Calculated properties

ordered Mg$_{0.8}$Zn$_{0.2}$S$_{0.8}$Se$_{0.2}$ (#160) by PBEsol (remark: without LO-TO splitting) => highest Γ-point phonon frequency 396 1/cm
CsLiHfF$_{6}$ (#149) by PBEsol (remark: without LO-TO splitting) => highest Γ-point phonon frequency 577 1/cm
lithium aluminum ditelluride (LiAlTe$_{2}$) (#122) by PBEsol (remark: without LO-TO splitting) => highest Γ-point phonon frequency 336 1/cm
V3Zn6Al2Ga (C2/m), -0.75% biaxial strain in the (001) plane by r²SCAN (remark: without LO-TO splitting) => highest Γ-point phonon frequency 367 1/cm
ordered Al$_{2}$CS$_{0.5}$Se$_{0.5}$ (#82) by PBEsol (remark: without LO-TO splitting) => highest Γ-point phonon frequency 755 1/cm
CdSn$_{3}$Se$_{4}$ (#123) by HSE06 (remark: without LO-TO splitting) => highest Γ-point phonon frequency 150 1/cm
delta′-niobium(III) nitride, +0.8% uniaxial deformation along [0001] by r²SCAN (remark: without LO-TO splitting) => highest Γ-point phonon frequency 656 1/cm
germanium oxide (GeO$_{2}$) (#46) by r²SCAN (remark: without LO-TO splitting) => highest Γ-point phonon frequency 1002 1/cm; vs lab value: GeO2 (rutile, P42/mnm): highest zone-centre phonon = 870 cm⁻¹ (B2g Raman)
CsNaMoCl$_{6}$ (#149), -2.4% biaxial strain parallel to (0001) by r²SCAN (remark: without LO-TO splitting) => highest Γ-point phonon frequency 327 1/cm
AgCo7 (P4/mmm) by PBEsol (remark: without LO-TO splitting) => highest Γ-point phonon frequency 260 1/cm
NbRh$_{2}$Al$_{3}$ (#123), under biaxial strain of +2% in the (001) plane, other dimensions fixed by HSE06 (remark: without LO-TO splitting) => highest Γ-point phonon frequency 395 1/cm
Ti$_{2}$CuAl (#123) by PBEsol (remark: without LO-TO splitting) => highest Γ-point phonon frequency 368 1/cm
La$_{2}$Co$_{2}$I (#187) by PBEsol (remark: without LO-TO splitting) => highest Γ-point phonon frequency 266 1/cm
3R-niobium(IV) sulfide (#160), +1% biaxial strain parallel to (0001) by rVV10 (remark: without LO-TO splitting) => highest Γ-point phonon frequency 367 1/cm; vs lab value: unstrained NbS2 (3-layer polytype, R3m): highest zone-centre phonon = 450 cm⁻¹ (Raman spectroscopy)
Zr$_{4}$Mo (#12) by PET-OMAD-S (machine-learned potential) (remark: without LO-TO splitting) => highest Γ-point phonon frequency 192 1/cm
SrNi$_{2}$Si$_{2}$ (#139), -3.6% biaxial strain parallel to (001) by PBEsol (remark: without LO-TO splitting) => highest Γ-point phonon frequency 376 1/cm
Sc$_{2}$ZnPd (#225) by r²SCAN (remark: without LO-TO splitting) => highest Γ-point phonon frequency 231 1/cm
YScCSe (#187) by HISS (remark: without LO-TO splitting) => highest Γ-point phonon frequency 599 1/cm
ordered CsAcSe$_{0.5}$S$_{1.5}$ (#6) by r²SCAN (remark: without LO-TO splitting) => highest Γ-point phonon frequency 230 1/cm
ordered HgS$_{0.4}$Se$_{0.4}$Te$_{0.2}$ (#160) by PET-OMat-S+D3(BJ) (machine-learned potential) (remark: without LO-TO splitting) => highest Γ-point phonon frequency 255 1/cm
Sr$_{2}$CaMoO$_{6}$ (#12) by SevenNet-0+D3(BJ) (machine-learned potential) (remark: without LO-TO splitting) => highest Γ-point phonon frequency 760 1/cm
TeAsI (#186) by r2SCAN+D3(BJ) (remark: without LO-TO splitting) => highest Γ-point phonon frequency 224 1/cm
3R-tungsten(IV) sulfide (#160), under +3% shear between [1$\bar{1}$00] and [11$\bar{2}$0] by GFN1-xTB (tight binding) (remark: without LO-TO splitting) => highest Γ-point phonon frequency 445 1/cm; vs lab value: unstrained WS2 (P63/mmc): highest zone-centre phonon = 438.3 cm⁻¹ (powder, 300 K, infrared reflectance)
FrCs$_{3}$Br$_{4}$ (#65), -1.5% biaxial strain parallel to (010) by r2SCAN+D3(BJ)-ATM (remark: without LO-TO splitting) => highest Γ-point phonon frequency 90 1/cm
ordered Ga$_{0.75}$Al$_{0.25}$P$_{0.25}$Sb$_{0.75}$ (#8) by r²SCAN (remark: without LO-TO splitting) => highest Γ-point phonon frequency 389 1/cm
ordered Hf$_{0.5}$Zr$_{0.25}$Ti$_{0.25}$O$_{2}$ (#35) by r²SCAN (remark: without LO-TO splitting) => highest Γ-point phonon frequency 801 1/cm
ScTiPt$_{4}$Al$_{2}$ (#123), in the unit cell of ScTiNi$_{4}$Al$_{2}$ by PBEsol (remark: without LO-TO splitting) => highest Γ-point phonon frequency 429 1/cm
HfNi$_{2}$Si$_{2}$ (#139), pressure: 10 GPa by PET-MAD-S 1.6 (machine-learned potential) (remark: without LO-TO splitting) => highest Γ-point phonon frequency 576 1/cm
CoSi (Immm), +3.38% shear strain between [010] and [001] by MACE-MPA-0 (machine-learned potential) (remark: without LO-TO splitting) => highest Γ-point phonon frequency 424 1/cm; vs lab value: unstrained CoSi (P213): highest zone-centre phonon = 420 cm⁻¹ (single crystal, infrared reflectivity)
RuRh$_{4}$Ti$_{5}$ (#123) by SevenNet-0 (machine-learned potential) (remark: doubtful: it relaxed to a cell whose proportions differ from the given one's by over 8%; without LO-TO splitting) => highest Γ-point phonon frequency 219 1/cm
A15 Ta$_{3}$Sb by PBEsol (remark: without LO-TO splitting) => highest Γ-point phonon frequency 219 1/cm
MgYAu$_{2}$Cd$_{2}$ (#164), +1% biaxial strain parallel to (0001) by r²SCAN (remark: without LO-TO splitting) => highest Γ-point phonon frequency 232 1/cm